First-principles data

Q: What does DFT-PBEsol give for LaScO3 (space group P2/c)?
A: The average volume per atom is 13.3 Å^3/atom.
Experimentally, LaScO3 (Pnma) has a volume of 13.31 Å³/atom (diffraction).

Q: What does MACE-MPA-0 (machine-learned potential) give for Ni₄Pt₅Cu (space group P4/mmm, tetragonal)?
A: The average volume per atom is 13.5 Å^3/atom.

Task: estimate the EAM (force field) result for CuAg₅ (space group Cmmm, orthorhombic).
Answer: average volume per atom 16.4 Å^3/atom

Task: estimate the MACE-MPA-0 (machine-learned potential) result for magnesium titanium trioxide (space group R3̄, rhombohedral) (R3̄-ordered, unlike-pair fraction 62%).
Answer: average volume per atom 10.9 Å^3/atom

Q: What does PET-OMat-S (machine-learned potential) give for BaAg₂GeS₃Se (space group P2₁, monoclinic)?
A: The average volume per atom is 25.6 Å^3/atom.

Task: estimate the DFT-PBEsol result for KAlSe₂ (space group I4/mcm, tetragonal) (-1.2% biaxial strain parallel to (001)).
Answer: average volume per atom 24.9 Å^3/atom

Q: What does r2SCAN+D3(BJ) give for 4H-SnS2 (space group P63mc) (at 4 GPa)?
A: The average volume per atom is 20.9 Å^3/atom.

Task: estimate the DFT-HSE06 result for Zr3TiS8 (space group P-43m).
Answer: average volume per atom 19.9 Å^3/atom

Task: estimate the DFT-PBEsol result for CsCaBiBr₆ (space group P3̄1c, trigonal).
Answer: average volume per atom 41.8 Å^3/atom

Q: What does DFT-HSE06 give for Ga₂In₂P₃As (space group I4̄m2, tetragonal)?
A: The average volume per atom is 23.6 Å^3/atom.

Task: estimate the rVV10 result for C₆H₆N₂OS₂ (space group P2₁, monoclinic).
Answer: average volume per atom 11.2 Å^3/atom
When C6H6N2OS2 (P21) is measured, the volume is 11.79 Å³/atom (203 K, diffraction).

Task: estimate the rVV10 result for CdI2-type YbI2 (space group P-3m1).
Answer: average volume per atom 39.5 Å^3/atom

Task: estimate the DFT-r2SCAN result for ZrV2C (space group Cmcm) (-2.4% biaxial strain in the (010) plane).
Answer: average volume per atom 12.5 Å^3/atom

Q: What does DFT (LDA) give for Fe₂Al (space group P3̄m1, trigonal)?
A: The average volume per atom is 11.3 Å^3/atom.

Task: estimate the SG4 result for BaHgIn (space group P63/mmc).
Answer: average volume per atom 30.8 Å^3/atom

Q: What does DFT-r2SCAN give for SrFe₂Ga₅ (space group Immm, orthorhombic) (remark: doubtful)?
A: The average volume per atom is 18.1 Å^3/atom.

Q: What does DFT-PBEsol give for CrCo₂Zn₃ (space group Cmmm, orthorhombic)?
A: The average volume per atom is 12.1 Å^3/atom.

Q: What does DFT-r2SCAN give for MnRuRhGa (space group R3m, rhombohedral)?
A: The average volume per atom is 13.5 Å^3/atom.

Task: estimate the HSE06+D3(BJ) result for Se₂I (space group C2/m, monoclinic).
Answer: average volume per atom 29.2 Å^3/atom

Q: What does PET-MAD-S 1.6 (machine-learned potential) give for zinc-blende indium monoantimonide (space group F4̄3m, cubic) (+0.8% biaxial strain parallel to (110))?
A: The average volume per atom is 35.3 Å^3/atom.
In the lab, unstrained InSb (F-43m) shows a volume of 33.98 Å³/atom (diffraction).

Task: estimate the DFT-PBEsol result for MnIrCoAl (space group P4/nmm) (+0.8% uniaxial strain along [001]).
Answer: average volume per atom 12.5 Å^3/atom

Task: estimate the DFT-PBEsol result for Sc2O2Se (space group Immm).
Answer: average volume per atom 16.3 Å^3/atom

Task: estimate the AM05 result for Cd₃HfRh₈ (space group P3m1, trigonal).
Answer: average volume per atom 15.7 Å^3/atom

Q: What does r2SCAN+rVV10 give for Ge₃Bi₂Se₂Te₄ (space group R3m, rhombohedral)?
A: The average volume per atom is 28.7 Å^3/atom.

Task: estimate the DFT-r2SCAN result for Y₂CoIn₈ (space group P4/mmm, tetragonal).
Answer: average volume per atom 22.9 Å^3/atom

Q: What does rVV10 give for C₁₄H₁₄Br₂N₂OZn (space group P1̄, triclinic)?
A: The average volume per atom is 11.2 Å^3/atom.

Task: estimate the r2SCAN+rVV10 result for TiPtRu2 (space group P21/m).
Answer: average volume per atom 14.2 Å^3/atom

Q: What does EAM (force field) give for AuAg₈ (space group I4/mmm, tetragonal)?
A: The average volume per atom is 17.0 Å^3/atom.

Task: estimate the r2SCAN+D3(BJ) result for C₂H₄N₂Te₂ (space group P2₁/c, monoclinic).
Answer: average volume per atom 16.0 Å^3/atom

Q: What does PET-OMat-S (machine-learned potential) give for Rh2Co8Ni (space group C2/m)?
A: The average volume per atom is 11.6 Å^3/atom.

Task: estimate the PET-MAD-S 1.6 (machine-learned potential) result for orthorhombic PdSn.
Answer: average volume per atom 19.6 Å^3/atom
In experiments on it, the volume is 18.74 Å³/atom (diffraction).

Task: estimate the DFT-PBEsol result for Mn₂Rh₅Cu (space group I4/mmm, tetragonal) (at 8 GPa) (remark: not the ground state).
Answer: average volume per atom 12.6 Å^3/atom